Simulation summary

vdW-DF-cx predicts that MnFe$_4$Pt$_2$Ni$_3$ (Pm) has a calculated band gap of 0.00 eV.
AM05 gives niobium phosphide (NbP) (P6$_3$/mmc) (optimized from the NiAs prototype) a ΔH$_f$ of -1.05 eV/atom.
DFT-PBE gives CoNi$_6$Al (P4/mmm) an electronic density of states near the Fermi level (within about 0.2 eV) of 1.133 states/eV per atom, a spin polarization ratio near the Fermi energy of -60.79 % and a maximum site-projected spin moment of 1.778 Bohr magnetons.
WC predicts that CoAl (R-3m) (remark: doubtful: it includes the strain energy of another functional's geometry) has an energy relative to the P2/m phase of 186.4 meV atom⁻¹.
DFT-PBEsol predicts that Sr4AuInN2 (Amm2) (+3.6% uniaxial strain along [100]) has an electronic density of states near the Fermi level (within about 0.2 eV) of 0.252 states/eV per atom, a ΔE vs. the undeformed cell of 7.619 meV atom⁻¹ and an axial stress under uniaxial loading (tensile positive) of 2.776 GPa.
PBE+U gives KIn$_2$CrF$_{10}$ (Pmma) an a of 7.921 Å, a b-axis length of 7.779 Å and a lattice constant c of 6.615 Å.
DFT-PBE predicts that L10 PtZn (ε$_{biax}$ = -0.5% in the (001) plane) has an a of 2.864 Å, a lattice constant c of 3.541 Å, a volumetric mass density of 14.89 g/cm³, a ⟨d$_{NN}$⟩ of 2.690 Å, a d$_{min}$(Pt–first shell) of 2.690 Å and a longest Pt–X distance (X = first-shell neighbor) of 2.864 Å. Measurements on unstrained PtZn (P4/mmm) find a = 2.864, c = 3.51 Å (diffraction).
RPBE gives WHfO$_4$ (Pnc2) a ΔH$_f$ of -2.36 eV/atom.
PET-OMat-S (machine-learned potential) predicts that In$_4$P$_2$AsSb (Amm2) has an isotropic shear modulus μ (Hill approximation) of 25.56 GPa, an isotropic Young's modulus in the Voigt–Reuss–Hill (VRH) scheme of 65.04 GPa, a VRH Poisson's ratio of 0.273, an empirical Vickers hardness estimate of 3.859 GPa, a longitudinal sound velocity v$_l$ (polycrystalline) of 4.034 km/s and a transverse elastic wave velocity in the polycrystal of 2.255 km/s.
DFT-PBEsol predicts that ruthenium diselenide (RuSe$_2$) (Pnnm) (uniaxial ε_[010] = -2.4%, ε$_⊥$ = 0) has a ⟨d$_{NN}$⟩ of 2.404 Å, a d$_{min}$(Ru–first shell) of 2.404 Å and a longest Ru–X distance (X = first-shell neighbor) of 2.444 Å.
MACE-MPA-0 (machine-learned potential) predicts that NiPdAs (P-62m) has a ΔH$_f$ of -0.19 eV/atom.
SevenNet-0 (machine-learned potential) predicts that Ba$_2$TiNbO$_6$ (P4/mmm) (+2% axial strain in the [100] direction) has an average volume per atom of 13.9 Å³ per atom.
AM05 gives GaAl2B3N6 (P3m1) (+4.5% shear strain between [11-20] and [1-100]) a CBM effective mass of 0.58 m₀.
DFT-PBEsol predicts that ordered Ge$_{0.25}$Si$_{0.75}$O$_2$ (Cmmm) (under +3.38% shear between [010] and [001]) has a ⟨d$_{NN}$⟩ of 1.770 Å, a d$_{min}$(Ge–first shell) of 1.860 Å and a longest Ge–X distance (X = first-shell neighbor) of 1.899 Å.
DFT-r2SCAN gives Al2PBi (R-3m) a calculated band gap of 0.00 eV.
DFT-PBEsol predicts that tungsten trisulfide (WS$_3$) (Cmcm) has an average volume per atom of 25.7 Å³ per atom.